yttrium vanadium sulfide YVS₄ (P1̄), 2 GPa by HSE06+D3 => maximum distance from V to its first-shell neighbors 2.149 angstrom, volumetric strain -9.041 %
Zn-Y-Sc compound ZnY₂Sc (P4/mmm) by HSE06 => DOS within ~0.2 eV of EF 1.168 states/eV per atom, average electron speed at the Fermi level 2.121 10⁵ m/s
BeZnGe2As4 (I-42m), on the lattice of BeZnSn2As4 by r2SCAN => mean distance to the closest neighbouring atom 2.422 angstrom, mean distance d_avg of the 4 nearest atoms from the Ge site 2.547 angstrom
TiNi2Si (Fm-3m) by HSE06 => second-order elastic constant C44 95.31 GPa, Poisson's ratio (Hill) 0.388
Ruddlesden-Popper Sr2TiO4 (I4/mmm) by PBEsol => static k value 63.2; vs lab value: static permittivity 37 (ceramic, microwave frequency)
yttrium scandium copper germanide YScCu₂Ge₂ (P3m1), lattice parameters set to YScAu₂Ge₂ values by HSE12s+SOC => calculated energy band gap 0.00 eV
Ca₂SF₂ (P3̄m1), under +1.5% shear between [0001] and [11̄00] by LDA => calculated Eg (direct) 3.405 eV
GeHfO₄ (C222₁) by PBEsol (remark: doubtful) => reciprocal of the direction-averaged inverse hole effective mass 2.633 mₑ
manganese gallium oxide MnGaO₃ (P6₃/mmc) by PBEsol => theoretical density 5.543 g/cc, mean distance to the closest neighbouring atom 1.952 angstrom, a 3.199 angstrom, unit-cell edge length c 11.68 angstrom, mean distance d_avg of the 6 nearest atoms from the Mn site 2.061 angstrom
VMoSi₃Ge (Cm) by r2SCAN => E_f -0.33 eV/atom
Zn2SeTe (I-42d) by Stillinger-Weber (force field) => lowest q = 0 optical phonon frequency ν_opt (minus sign if imaginary) 102.7 cm⁻¹
Ba-In compound BaIn₂ (Fd3̄m) by PBEsol => compression modulus 39 GPa
BaCu₂SnS₃Se (P1) by HSE06 => theoretical density 4.616 g/cc, mean distance to the closest neighbouring atom 2.411 angstrom, a 6.312 angstrom, lattice parameter b 6.416 angstrom, unit-cell edge length c 6.565 angstrom, average distance from Cu to its 5 nearest neighbors 2.736 angstrom
half-Heusler CuMgBi by HSE06 => calculated energy band gap 0.00 eV
lithium calcium oxide Li₂CaO₂ (P3̄m1) by PBEsol => E_f -2.34 eV/atom
NaLiCuPS₄ (I4̄) by LDA => static k value 8.8
Zr-V-Cr compound Zr₂VCr (R3̄m), lattice parameters set to Zr₂VMo values by r2SCAN => calculated energy band gap 0.00 eV
lanthanum scandium oxide LaScO₃ (R3̄) by SevenNet-0 (machine-learned potential) => E_f -3.48 eV/atom
CuNiSn4 (P4/mmm) by HSE06 => E_f -0.05 eV/atom
h-TiAl₂ by r²SCAN+D3(BJ)-ATM => calculated energy band gap 0.00 eV
B1 VC, under +1.12% shear between [110] and [001] by GFN1-xTB (tight binding) => lowest q = 0 optical phonon frequency ν_opt (minus sign if imaginary) 426.6 cm⁻¹
BaSr2As2 (P-3m1) by GLLB-SC => effective mass of electrons 0.75 mₑ
Pb₃GeS₄ (R3̄m) by BEEF-vdW (remark: doubtful) => reciprocal of the direction-averaged inverse hole effective mass 0.154 mₑ
niobium rhodium silicide NbRhSi (F4̄3m) by RPA@r²SCAN => E_f -0.63 eV/atom
Mg₃NbSbO₈ (R3m) by PBEsol => shear sound speed (polycrystalline) 3.511 km/s, elastic Debye temperature θD 510.3 K
SnSiGe₂ (P4̄m2), -1.5% biaxial strain parallel to (001) by PBEsol => strain energy per atom 4.124 meV atom⁻¹, mean biaxial stress (tension positive) -1.770 GPa
double perovskite Ba₂ScNbO₆ by SevenNet-l3i5 (machine-learned potential) => lowest q = 0 optical phonon frequency ν_opt (minus sign if imaginary) 98.11 cm⁻¹
C40 CrSi2 (P6222) by PBEsol => lowest q = 0 optical phonon frequency ν_opt (minus sign if imaginary) 205.3 cm⁻¹, κl,avg (300 K) 25.26 W/m-K, 300 K lattice thermal conductivity (LTC) transverse to the c axis 22.58 W/m-K, c-axis lattice thermal conductivity at room temperature 30.63 W/m-K, isotopically pure lattice thermal conductivity κ_pure at room temperature, averaged over x, y and z 26.71 W/m-K; vs lab value: thermal conductivity 10.6 W/(m K) (293 K), thermal conductivity 10.5 W/(m K) (single crystal, in the basal plane, 300 K, less the electrons' part), thermal conductivity 14.5 W/(m K) (single crystal, along c, 300 K, less the electrons' part)
BaLu2O4 (Fd-3m) by PBEsol => static k value 16.7
Al4NAsSb2 (R3m) by PBEsol (remark: without LO-TO splitting) => maximum zone-center phonon frequency (no LO-TO splitting) 683 cm⁻¹
W-Co-Cu compound W₂Co₃Cu (R3̄m) by HSE06 (remark: doubtful: the cells may be in different spin or electronic states, so their differences needn't come from the stated change) => DOS within ~0.2 eV of EF 0.371 states/eV per atom
cesium potassium gold phosphide CsK₃Au₂P₂ (Pm) by PBEsol => shear sound speed (polycrystalline) 1.312 km/s, elastic Debye temperature θD 142.5 K